Compound, Symmetry, Method, Result, measured
CdCr2Se4 spinel, -, r²SCAN+rVV10 fit to orders, spin-wave bandwidth from exchange constants fitted to magnetic orderings 78 meV; Curie-Weiss temperature from energy mapping 297 K; mean-field Curie temperature from energy mapping 297 K; spin wave stiffness coefficient from exchange constants fitted to spin configurations 70 meV Å², "Curie-Weiss temperature 204 K, spin stiffness 33.5 meV Å² (from 0.35 to 5 K, from the magnons' heat capacity, on a polycrystal)"
Co15Ni2Pd, P-62m, r²SCAN+DMFT at 600 K with a fixed double counting, "DMFT magnetic-ion character of the band-edge states (lesser of the two edge values, 0 if there is no gap or a broad band defines it) 0.00 %", -